PBEsol predicts that cubic strontium titanium oxide in Pm-3m has a volume of 11.8 Å³/atom. When it is measured, the volume is 11.85 Å³/atom (diffraction). rev-vdW-DF2 predicts that BN (boron nitride) in P63/mmc (initialized in the NiAs-type phase) has a volume of 5.4 Å³/atom. Experimentally, BN (F-43m) has a volume of 5.91 Å³/atom (diffraction). PBEsol predicts that ordered Mg0.8Zn0.2O in I4/mmm has a volume of 9.4 Å³/atom. r2SCAN+rVV10 predicts that GeSi2C2 in R3m has a volume of 12.6 Å³/atom. SevenNet-0 (machine-learned potential) predicts that Sn2Rb2O3 in R-3m ((0001) in-plane biaxial strain of +0.5%) has a volume of 25.1 Å³/atom. When unstrained Sn2Rb2O3 (R-3m) is measured, the volume is 23.07 Å³/atom (diffraction). PET-MAD-S 1.6 (machine-learned potential) gives LuAuSSe in I41md a volume of 22.4 Å³/atom. PBEsol gives Mo2CrCN2 in Imm2 a volume of 9.6 Å³/atom. MACE-MPA-0 (machine-learned potential) predicts that wurtzite cadmium selenide in P63mc has a volume of 30.3 Å³/atom. In the lab, CdSe (P63mc) shows a volume of 28.05 Å³/atom (diffraction).